Computed values

When CsAgHfSe3 [Cmcm] is calculated with an optimally tuned hybrid (PBE-based, with a spin-orbit correction), the calculated smallest vertical gap minus fundamental gap at the optimally tuned hybrid level is 0.00 eV.
As measured, InF3 (R-3c) has a volume of 15.19 Å³/atom (diffraction). When InF3 [R-3c] is calculated with r²SCAN+rVV10, the average volume per atom is 14.0 Å^3/atom.
When interstitial P (P_i) in inverse spinel dizinc stannate [Imma, no. 74] is calculated with a hydrogen-like model (on r²SCAN's band mass) (remark: a hydrogen-like estimate), the donor ionization energy ΔE_D from the conduction band edge is 0.03 eV.
When Nb6GaC4 [Cmcm, no. 63] is calculated with r²SCAN, the shear elastic modulus is 138 GPa and the modulus of elasticity is 346 GPa.
We ran r²SCAN on a (011)-oriented surface of potassium metaniobate (KNbO3) [Amm2, no. 38] (remark: may be polar) and found that its surface formation energy is 0.80 J/m^2.
We ran r²SCAN on a (10-10)-oriented surface of Pt2B [P63/mmc, no. 194] and found that its WF is 5.43 eV.
When Nb8Mn [I4/mmm] is calculated with r²SCAN, the net spin moment is 0.17 μB/atom.
We ran the study of a defect in HSE06 (with r²SCAN's lattice and size correction) on Fe on Be's site in BeSiAsP [Cc] and found that its depth of the defect donor level from the conduction band edge (HSE06 hybrid functional) is 1.67 eV, its HSE06 defect acceptor level above the VBM is 1.63 eV and its deepest defect transition level measured from the nearer of the VBM and CBM (HSE06) is 0.08 eV.
We ran HSE on Sr2GeO4 [P21/c] and found that its calculated lowest direct bandgap is 5.52 eV and its calculated E_gap with SO coupling is 5.52 eV.
When Zr6Nb6C11 [C2/m, no. 12] is calculated with r²SCAN, the r²SCAN adsorption energy of F is -1.999 eV.
When KSbTeO6 [Imma, no. 74] is calculated with r²SCAN, harmonic, the min ω_opt(Γ) (r2SCAN, < 0 if imaginary) is 32 1/cm, the highest Γ-point phonon frequency without LO-TO splitting (r2SCAN) is 859 1/cm, the r2SCAN frequency of the softest cell-doubling mode (imaginary shown as negative) is -25 1/cm, the r2SCAN imaginary soft-mode frequency (most negative value, 0 if none) is -25 1/cm and the maximum phonon wavenumber at the r2SCAN level is 881 1/cm.
When a (111)-oriented surface of Lu2Zr2O7 [C2/m, no. 12] is calculated with r²SCAN, the surface formation energy is 1.03 J/m^2.
When a (100)-oriented surface of Cu8Ge [I4/mmm, no. 139] is calculated with r²SCAN, the surface formation energy is 1.58 J/m^2.
In experiments on MnWO4 (P2/c), the electronic permittivity is 5.59 (monoclinic wolframite-type, single crystal, along a, 10 K, polarized infrared reflectivity). We ran HSE06, on the structure from r²SCAN+U on hübnerite (manganese tungsten oxide) and found that its electronic contribution to the dielectric constant is 4.71.
When a (10-11)-oriented surface of Ti3MoIr2 [P-3m1, no. 164] is calculated with r²SCAN, the surface formation energy is 2.96 J/m^2.
We ran r²SCAN+U on LiFeTiO4 [Imma, no. 74] and found that its formation energy per atom is -2.51 eV per atom.